First-principles data

Task: estimate the r²SCAN result for the hafnium tantalum niobium carbide HfTaNbC3 (Imm2, No. 44) (-1.5% uniaxial strain along [100]).
Answer: cell parameter a 3.149 Å, b lattice parameter 4.533 Å, lattice parameter c 9.636 Å, crystallographic density D_x 11.79 g/cm3, mean distance to the closest neighbouring atom 2.238 Å and minimum distance from Ta to its nearest neighbors 2.222 Å

Q: What does PBEsol+DMFT give for VTiCN (R-3m, No. 166)?
A: The maximum dynamically screened moment of a d shell in the paramagnetic state is 0.223 μ_B, the max. d-shell μ_inst is 1.752 μ_B and the quasiparticle mass enhancement 1/Z is 1.263.

Task: estimate the MACE-MPA-0 (machine-learned potential) result for intermetallic Sc3Ni2Zn (P4/mmm, No. 123).
Answer: Voigt–Reuss–Hill shear modulus 44.19 GPa, Young's modulus (Voigt–Reuss–Hill average) 113.7 GPa, C11 148.3 GPa, C12 59.69 GPa, C13 60.80 GPa and C33 140.5 GPa

Task: estimate the TM result for K3ClI2 (P-3m1, No. 164).
Answer: computed VBM–CBM gap 3.95 eV

Q: What does GGA-PBEsol give for the potassium calcium zinc telluride K2CaZn2Te4 (C2/m, No. 12)?
A: The volume per atom is 31.5 Å3/atom.

Task: estimate the r²SCAN result for hcp silver (P63/mmc, No. 194) (+1.5% shear strain between [11-20] and [0001]).
Answer: softest optical mode frequency at q = 0 (negative if unstable) 63.56 1/cm

Task: estimate the r²SCAN result for Mg2BN2Cl (C2/c, No. 15).
Answer: volume per atom 14.9 Å3/atom
Experimentally, Mg2BN2Cl (Pbca) has a volume of 14.26 Å³/atom (diffraction).

Q: What does GGA-PBEsol give for LaRh2B2C (I4/mmm, No. 139) (on the lattice of LaRh2B2N)?
A: The density of states within about 0.2 eV of the Fermi energy is 0.363 states/eV per atom.

Q: What does r²SCAN give for the lithium calcium zinc antimonide Li2CaZnSb2 (P-4m2, No. 115)?
A: The computed VBM–CBM gap is 0.98 eV.

Task: estimate the r²SCAN result for intermetallic WNi2 (Immm, No. 71) (remark: without LO-TO splitting).
Answer: maximum zone-center phonon frequency (no LO-TO splitting) 268 1/cm

Task: estimate the r2SCAN0 result for LuZnPO (R-3m) (-0.8% uniaxial strain along [1-100]).
Answer: computed VBM–CBM gap 2.54 eV

Q: What does GGA-PBEsol give for LaSbO4 (I41/a) (remark: without LO-TO splitting)?
A: The maximum zone-center phonon frequency (no LO-TO splitting) is 709 1/cm.